According to optB88-vdW, ordered Ta0.5Nb0.5Si in R-3m, no. 166 (at 12 GPa) has an electronic density of states near the Fermi level (within about 0.2 eV) of 0.616 states/eV per atom and an average v_F of 5.155 10⁵ m/s.
According to HSE06@PBE, ordered Sn0.5Si0.5O2 in Pc, no. 7 (uniaxial [010] strain of +3%, laterally clamped) has a calculated lowest direct bandgap of 5.162 eV.
At the DFT (PBE) level, Al3LuO6 in R3, no. 146 (uniaxial strain ∥ [1-100]: +1.6%) shows a cell volume per atom of 10 Å³/atom.
At the PBE0 level, stishovite (silicon dioxide) in P4_2/mnm, no. 136 shows a calculated lowest direct bandgap of 8.351 eV. Experiment gives it an optical gap of 8.75 eV (single crystal, 290 K, optical absorption threshold).
At the DFT (PBE) level, SiC in R-3m shows a lattice parameter a of 3.097 angstrom, a length of lattice vector c of 16.03 angstrom, a volumetric mass density of 3.001 g cm⁻³, a mean NN distance of 1.761 angstrom, a shortest bond length from C to its first coordination sphere of 1.613 angstrom and a distance from C to its farthest first-shell neighbor of 1.613 angstrom. As measured, SiC (hexagonal, P63mc) has a density of 3.17 g/cm³ (single crystal, specific gravity).
At the DFT (PBE) level, MnCrAsCl in P3m1 (at 4 GPa) shows an electronic density of states near the Fermi level (within about 0.2 eV) of 0.459 states/eV per atom, an average v_F of 2.382 10⁵ m/s, a degree of spin polarisation around E_F of -12.09 % and a largest local magnetic moment (spin contribution) of 3.993 μB.
At the DFT (PBE) level, double perovskite strontium magnesium tungstate in I4/m, no. 87 (-3.6% isotropic strain within the (001) plane) (remark: doubtful) shows an electron effective mass m* of 1.35 mₑ.
At the PET-OMat-S (machine-learned potential) level, Pb3Ge13 in P3m1, no. 156 shows a cell volume per atom of 27 Å³/atom.